Simulation summary

- Cu1 Ir3 Sr2 in #166: r2SCAN meta-GGA volume 18.7 Å³/atom
- Cu2 La1 P2 in #139: MS-B86bl volume 16.8 Å³/atom
- Mg2 Pb2 S5 Sn1 in #160, external pressure of 2 GPa: DFT-LDA volume 21.2 Å³/atom
- Heusler Co₂MnSb in #225, external pressure of 3 GPa: DFT-LDA volume 12.4 Å³/atom
- As2 Ge1 Li2 Sn1 in #1: DFT (PBEsol) volume 20.1 Å³/atom
- zinc-blende HgTe: DFT-LDA volume 33.2 Å³/atom; vs measured: volume 33.70 Å³/atom (diffraction)
- B1 Ga1 In1 P3 in #8: DFT (PBEsol) volume 18.3 Å³/atom
- H1 K1 in #160: BLYP volume 23.2 Å³/atom; vs measured: H1 K1 (Fm-3m): volume 23.15 Å³/atom (diffraction)
- Cu2 Ga1 Rh1 in #123: BLYP volume 13.9 Å³/atom
- Cu2 S3 Si1 in #44, -2.25% (010) biaxial strain: MACE-MPA-0 (machine-learned potential) volume 17.3 Å³/atom
- NbIr3 in Pm-3m, +0.75% biaxial strain in the (001) plane: SevenNet-l3i5 (machine-learned potential) volume 15.3 Å³/atom; vs measured: unstrained NbIr3 (Pm-3m): volume 14.72 Å³/atom (diffraction)
- TaAl3 in P4/mmm: r²SCAN+rVV10 volume 16.3 Å³/atom; vs measured: TaAl3 (I4/mmm): volume 15.75 Å³/atom (293 K, diffraction)
- C3 Hf1 Ta1 W1 in #44: r²SCAN+SOC volume 11.2 Å³/atom
- rock-salt ZnSe, +1% (001) biaxial strain: HSE06 hybrid DFT volume 19.2 Å³/atom; vs measured: unstrained ZnSe (F-43m): volume 22.55 Å³/atom (diffraction)
- cubic perovskite SrSiO₃, +3% [110] uniaxial strain: r²SCAN+rVV10 volume 9.9 Å³/atom; vs measured: unstrained SrSiO3 (C2/c): volume 14.87 Å³/atom (293 K, diffraction)
- RbKCaSnO4 in P2/m, +1.5% biaxial strain in the (001) plane: r²SCAN+rVV10+SOC volume 15.5 Å³/atom
- Nb5 Sn2 W1 in #115: PET-OMAD-S (machine-learned potential) volume 17.9 Å³/atom
- C1 Ge3 in #166, +0.8% (0001) biaxial strain: DFT (PBEsol) volume 17.4 Å³/atom
- C1 Ge1 in #166, -1.5% (10-10) biaxial strain: DFT (PBEsol) volume 11.9 Å³/atom
- Ca2AuP in Fm-3m: rSCAN volume 22.7 Å³/atom
- zinc-blende InN: GFN1-xTB (tight binding) volume 17.4 Å³/atom; vs measured: InN (P63mc): volume 15.39 Å³/atom (diffraction)
- S3 W1 in #191: DFT-LDA volume 26.6 Å³/atom
- HfPd2Pt in P4/mmm: r2SCAN meta-GGA volume 15.9 Å³/atom
- Sr6Te3S2Se in C2: r²SCAN+D3(BJ)-ATM volume 32.6 Å³/atom
- Al3 Ga1 in #65: PBEsol+D3(BJ) volume 15.7 Å³/atom
- β-Ca: r2SCAN meta-GGA volume 43.5 Å³/atom; vs measured: Ca (Fm-3m): volume 43.34 Å³/atom (diffraction)
- As4 Be5 Ca1 in #164: r2SCAN meta-GGA volume 15.7 Å³/atom
- CuSbTe2 in Pnma: r2SCAN meta-GGA volume 29.3 Å³/atom
- Mo4 S7 Te1 in #160: r2SCAN meta-GGA volume 19.3 Å³/atom
- chalcopyrite BeSiN2 in I-42d, -0.75% biaxial strain in the (100) plane: r2SCAN meta-GGA volume 8.3 Å³/atom; vs measured: unstrained BeSiN2 (Pna21): volume 8.36 Å³/atom (diffraction)
- C1 Ge4 Si3 in #6, -1.2% (100) biaxial strain: HSE12 volume 18.2 Å³/atom
- C3 Nb1 Ta1 Ti1 in #44: r2SCAN meta-GGA volume 10.9 Å³/atom